When SrAcAlO4 in I4mm is calculated with DFT-r2SCAN, the min. optical phonon freq. at Γ (imag. as negative) is 112.9 1/cm, the direction-averaged optical dielectric constant is 3.865, the directionally averaged long-wavelength refractive index is 1.966 and the double refraction (n_e − n_o) is 0.000.
We ran DFT-HSE06 on Co2Zn2Ge in P-3m1 and found that its min. optical phonon freq. at Γ (imag. as negative) is 118.7 1/cm.
When Mn2CoSn3 in Cmmm is calculated with DFT-r2SCAN, the min. optical phonon freq. at Γ (imag. as negative) is 82.18 1/cm.
We ran rVV10 on Pb2Sb2STe4 in R3m and found that its min. optical phonon freq. at Γ (imag. as negative) is 19.00 1/cm.
When yttrium diboride in I4/mmm is calculated with DFT-r2SCAN, the min. optical phonon freq. at Γ (imag. as negative) is 170.9 1/cm.
When MnCo2Al in Fm-3m (+1.6% biaxial strain in the (001) plane) is calculated with HSE12s (remark: doubtful), the min. optical phonon freq. at Γ (imag. as negative) is 165.3 1/cm.
When beryllium oxide in P4_2/mnm (+3% uniaxial strain along [100]) is calculated with DFT-r2SCAN, the min. optical phonon freq. at Γ (imag. as negative) is 197.9 1/cm, the direction-averaged optical dielectric constant is 2.882 and the directionally averaged long-wavelength refractive index is 1.698. As measured, unstrained BeO (P63mc) has an electronic permittivity of 2.95 (square of refractive index). As measured, unstrained BeO (hexagonal, P63mc) has a refractive index of 1.72 (at 589 nm).
We ran DFT-HSE06 on LaScIn2N4 in Cmmm and found that its min. optical phonon freq. at Γ (imag. as negative) is -73.51 1/cm.
We ran PET-OMat-S (machine-learned potential) on Ga7P3As2Sb2 in R3m and found that its min. optical phonon freq. at Γ (imag. as negative) is 31.47 1/cm.
When La2NbAsO8 in I-4m2 (-1% biaxial strain in the (100) plane) is calculated with DFT-PBEsol, the min. optical phonon freq. at Γ (imag. as negative) is 65.11 1/cm, the direction-averaged optical dielectric constant is 3.874 and the directionally averaged long-wavelength refractive index is 1.968.
When TiCo3Al2 in P4/mmm is calculated with DFT-PBEsol, the min. optical phonon freq. at Γ (imag. as negative) is 150.7 1/cm.
We ran PET-OMAD-S (machine-learned potential) on InGa4N5 in I-4 and found that its min. optical phonon freq. at Γ (imag. as negative) is 148.5 1/cm, its average lattice thermal conductivity at 300 K is 65.18 W m-1 K-1, its 300 K lattice thermal conductivity (LTC) transverse to the c axis is 65.31 W m-1 K-1, its lattice thermal conductivity in the c direction at 300 K is 64.91 W m-1 K-1 and its orientation-averaged phonon thermal conductivity at 300 K for isotopically pure material is 70.47 W m-1 K-1. As measured, InGa4N5 (alloy, P63mc) has a thermal conductivity of 4.7 W/(m K) (film, doped, 125 nm, along c, 295 K, time-domain thermoreflectance).